formula, space group, system, experiment, theory, remark, result
MnBi2GeS6, R3, "magnesium incorporated on the bismuth sublattice (site 1 of 2), 1 in 6", -, DFT (r2SCAN), "not the ground state; doubtful: the run may have ended in a false, metastable or unconverged electronic or spin state", unit-cell edge length a 6.628 angstrom; unit-cell edge length c 17.39 angstrom; volumetric strain based on volume per atom -3.309 %
Sn3GeSi2, Cm, -, -, DFT (r2SCAN), -, unit-cell edge length a 14.15 angstrom; b-axis length 4.250 angstrom; unit-cell edge length c 6.057 angstrom; crystallographic density Dx 4.880 g/cm^3; mean nearest-neighbour (NN) spacing 2.528 angstrom; conventional-cell β 115.0 °
Cs2RuCl6, Fm-3m, "strontium incorporated on the cesium sublattice, 1 in 8", -, DFT (r2SCAN), -, unit-cell edge length a 10.21 angstrom; average bond length at the dopant site (12 nearest neighbors) 3.454 angstrom; volumetric strain based on volume per atom -2.171 %
MgY2F8, C2/m, -, -, hybrid DFT (HSE06), -, unit-cell edge length a 9.394 angstrom; b-axis length 7.022 angstrom; unit-cell edge length c 4.593 angstrom; crystallographic density Dx 4.097 g/cm^3; mean nearest-neighbour (NN) spacing 2.045 angstrom; conventional-cell β 108.6 °
RuRhPtAl3, Amm2, -, -, DFT (r2SCAN), -, unit-cell edge length a 3.089 angstrom; b-axis length 4.175 angstrom; unit-cell edge length c 12.55 angstrom
WMoSe4, R3m, "P substituting for Se (site 4 of 4), 1 in 16", -, r2SCAN+rVV10, -, unit-cell edge length a 3.312 angstrom; unit-cell edge length c 38.53 angstrom; average bond length at the dopant site (3 nearest neighbors) 2.401 angstrom; volumetric strain based on volume per atom -1.689 %
Ca3MnN3, Cmcm, -, -, hybrid DFT (HSE06), -, unit-cell edge length a 8.359 angstrom; b-axis length 10.21 angstrom; unit-cell edge length c 5.004 angstrom
MgZrNb2O8, P2, "lutetium incorporated on the zirconium sublattice, 1 in 4", -, DFT (r2SCAN), -, unit-cell edge length a 4.839 angstrom; b-axis length 5.707 angstrom; unit-cell edge length c 5.094 angstrom; average bond length at the dopant site (6 nearest neighbors) 2.189 angstrom; volumetric strain based on volume per atom 0.811 %
CrSbSe3, Pnma, "mercury incorporated on the antimony sublattice, 1 in 8", -, DFT (r2SCAN), -, unit-cell edge length a 9.266 angstrom; b-axis length 3.820 angstrom; unit-cell edge length c 13.68 angstrom; average bond length at the dopant site (6 nearest neighbors) 2.993 angstrom; volumetric strain based on volume per atom -0.145 %
TiAl2, I4_1/amd, -, "a = 3.967, c = 24.297 Å", DFT (r2SCAN), -, unit-cell edge length a 3.950 angstrom; unit-cell edge length c 24.16 angstrom
Y2HfZrN4, P2/m, -, -, DFT (r2SCAN), -, unit-cell edge length a 5.737 angstrom; b-axis length 3.311 angstrom; unit-cell edge length c 5.804 angstrom
WTi2VC4, R3m, -, -, DFT (r2SCAN), -, unit-cell edge length a 3.033 angstrom; unit-cell edge length c 29.75 angstrom; crystallographic density Dx 7.959 g/cm^3; mean nearest-neighbour (NN) spacing 2.136 angstrom; closest atom–atom distance 2.105 angstrom